Computed values

crystal	space group	case	functional	remark	result	lab value
fluorite titania	-	-	PET-OMat-S (machine-learned potential)	without LO-TO splitting	ω_max(Γ) 549 cm-1	TiO2 (rutile, P42/mnm): highest zone-centre phonon = 826 cm⁻¹ (Raman-active B2g mode)
Bi1 Zr1	P63/mmc	-	DFT (r2SCAN)	without LO-TO splitting	ω_max(Γ) 181 cm-1	-
CuO (copper(II) oxide)	P42/mmc	(001) in-plane biaxial strain of +1%	DFT (PBE)	-	V/N 11.5 Å³/atom	unstrained CuO (C2/c): volume = 10.13 Å³/atom (diffraction)
ordered Mg0.5Cd0.25Zn0.25S	P3m1	-	DFT (PBEsol)	-	electron band mass 0.20 m0	-
La2 Mn1 Se2 Te2	-	2D slab	DFT (PBE)	-	CBM depth below vacuum 5.02 eV	-
ordered Ga0.75Al0.25Sb	Cm	(001) in-plane biaxial strain of -1.2%	MACE-MPA-0 (machine-learned potential)	-	V/N 29.4 Å³/atom	-
beta-trisilicon tetranitride	-	+1% biaxial (10-10) strain at constant perpendicular cell length	GFN1-xTB (tight binding)	-	electron band mass 1.28 m0	Si3N4 (amorphous): electron mass = 0.5 m_e (film, approximate value)
ScF3 (scandium trifluoride)	Pm-3m	-	PET-OMAD-S (machine-learned potential)	-	isotropic shear modulus μ (Hill approximation) 41.97 GPa; VRH-averaged elastic modulus E 109.5 GPa; c11 245.9 GPa; c12 16.74 GPa; c44 18.08 GPa; VRH Poisson's ratio 0.304	-
α-lead difluoride	-	(010) in-plane biaxial strain of +0.5%	SevenNet-0 (machine-learned potential)	-	V/N 16.9 Å³/atom	unstrained PbF2 (Pnma): volume = 16.01 Å³/atom (diffraction)
La4Y2O9	C2/m	+2% biaxial strain in the (001) plane	LAK	doubtful	reciprocal of the direction-averaged inverse hole effective mass 4.192 m0	-
GaNbO4 (gallium orthoniobate)	C2/m	-	DFT (PBEsol)	-	lattice parameter a 12.54 Å; unit-cell edge length b 3.789 Å; length of lattice vector c 6.613 Å; density 5.038 g/cm³; mean nearest-neighbour (NN) spacing 1.884 Å; conventional unit-cell parameter β 108.0 degrees	a = 12.66, b = 3.792, c = 6.615 Å (diffraction, on the paper's own axes)
C1 N5 Nb5 Zr1	P3m1	at p = 8 GPa	PET-OMat-S (machine-learned potential)	-	V/N 11.0 Å³/atom	-
Au1 Cu1 Pd1 Sn1	Pmm2	-	DFT (PBEsol)	-	density 12.61 g/cm³; mean nearest-neighbour (NN) spacing 2.743 Å; lattice parameter a 4.491 Å; unit-cell edge length b 5.927 Å; length of lattice vector c 4.804 Å; Au-site bond length averaged over the 12 nearest neighbours 2.842 Å	-
ordered In0.5Ga0.5P0.75Sb0.25	Amm2	-	vdW-DF-cx	-	V/N 25.5 Å³/atom	-
Mo2V2S5Se3	P3m1	-0.8% uniaxial strain along [1-100]	PBE+D3(BJ)	-	V/N 17.8 Å³/atom	-
S1 Se1 V1	P3m1	(0001) in-plane biaxial strain of -2%	PBE+D3(BJ)	-	theoretical band-gap energy 0.00 eV	-